* Ca(BF₄)₂ (No. 12): r2SCAN volume 12.8 Å³/atom [experiment: Ca(BF4)2 (Pbca): volume 12.56 Å³/atom (diffraction)]